| Formula | Symmetry | Case | Method | Remark | Result | expt. |
|---|---|---|---|---|---|---|
| Sn2GeSi9 | P3m1 | -1.2% uniaxial strain along [0001] | r²SCAN | - | electronic density of states near the Fermi level (within about 0.4 eV) 0.090 states/eV per atom; E_strained − E_unstrained 1.860 meV atom⁻¹; uniaxial tensile stress (negative in compression) -2.236 GPa | - |
| Pd5SiAs | P4/mmm | - | MACE-MPA-0 (machine-learned potential) | - | elastic constant C44 75.74 GPa; νH 0.344; aggregate compressional wave velocity VP 4.915 km/s; transverse wave speed cT in a polycrystalline solid 2.400 km/s; Debye temperature from elastic constants 321.5 K | - |
| ZrSi | Fm3̄m, no. 225 | - | optPBE-vdW | - | cell volume per atom 19.9 Å3/atom | ZrSi (Cmcm): volume = 17.49 Å³/atom (diffraction) |
| SrCaZn₂Cl₈ | I4̄, no. 82 | - | LDA | - | hole effective mass mh* harmonically averaged over directions 1.610 mₑ | - |
| LuTi₂Ga₄ | I4/mmm, no. 139 | uniaxially strained by +3.6% along [001] | rMS-RPBEl | - | cell volume per atom 17.7 Å3/atom | - |
| Fr₂WOCl₅ | I4mm, no. 107 | 4 GPa | r²SCAN | without LO-TO splitting | highest phonon wavenumber at q = 0 (without LO–TO splitting) 962 cm^-1 | - |
| Cs3KAu2P2 | Pm | - | r2SCAN+D3(BJ)-ATM | doubtful | static εr 13.1 | - |
| BaHgF₄ | P4/mmm, no. 123 | - | r²SCAN | - | median photon energy hν for optical transitions 11.75 eV | - |
| MgZn₄S₄Se | R3m, no. 160 | - | r²SCAN | - | me* 0.20 mₑ | - |
| TaNb2Rh3 | P4/mmm | - | PBEsol+DMFT | - | largest long-lived d-shell local moment in the paramagnetic state 0.092 μ_B; highest instantaneous on-site magnetic moment of the d electrons 1.727 μ_B; quasiparticle mass renormalization 1.092 | - |
| Ba₂ZnO₂Cl₂ | C2/m, no. 12 | - | PBEsol | - | Debye temperature from elastic constants 233.5 K | - |
| LaInSb₂Te₆ | Imm2, no. 44 | - | SG4 | - | formation energy per atom -0.35 eV per atom | - |
| Li₃Lu₃Zn₂Ag | P6̄2m, no. 189 | - | PBEsol | - | cell volume per atom 19.7 Å3/atom | - |
| Ga₄AlAs₂Sb₃ | Imm2, no. 44 | - | PBEsol | - | cell volume per atom 26.2 Å3/atom | - |
| IrCu8 | I4/mmm | +1.5% uniaxial strain along [110] | BEEF-vdW | - | cell volume per atom 12.6 Å3/atom | - |
| HfNi₂P₂ | P3̄m1, no. 164 | - | r²SCAN | without LO-TO splitting | highest phonon wavenumber at q = 0 (without LO–TO splitting) 383 cm^-1 | - |
| Sr4GeS5 | I4/mmm | - | PET-OMAD-S (machine-learned potential) | without LO-TO splitting | highest phonon wavenumber at q = 0 (without LO–TO splitting) 304 cm^-1 | - |
| Mg₃Y₂O₆ | R3m, no. 160 | - | r²SCAN | - | calculated minimum direct band gap 2.747 eV | - |
| post-perovskite MgGeO₃ | Cmcm, no. 63 | - | HSE06+BSE | - | refractive index at 589 nm including excitonic effects 1.984 | MgGeO3 (phase not stated): refractive index = 1.759 (at 589 nm, greatest principal value) |
| full-Heusler MnCo₂Si | - | (001) biaxial strain, ε = +0.5% | HSE06 | - | electronic density of states near the Fermi level (within about 0.2 eV) 0.234 states/eV per atom; spin polarization near the Fermi level 48.67 %; max. atomic spin moment ms 3.486 μ_B; E_strained − E_unstrained 0.613 meV atom⁻¹; mean in-plane stress σ∥ (positive = tensile) 1.705 GPa | unstrained MnCo2Si (Heusler, Fm-3m): ordered moment = 3.57 μB (for Mn) |
| Hf₂WSb | P4/mmm, no. 123 | - | PBEsol | - | formation energy per atom -0.21 eV per atom | - |
| SnTe₃ | P4/mmm, no. 123 | - | LDA | doubtful | electronic density of states near the Fermi level (within about 0.2 eV) 0.513 states/eV per atom; average Fermi velocity 9.470 10⁵ m/s | - |
| LaTe₂ | Pmmn, no. 59 | in the unit cell of LaSe₂ | PBEsol | - | electronic density of states near the Fermi level (within about 0.4 eV) 0.199 states/eV per atom | - |
| CuNiP | F-43m | - | PET-OMat-S (machine-learned potential) | - | formation energy per atom -0.25 eV per atom | - |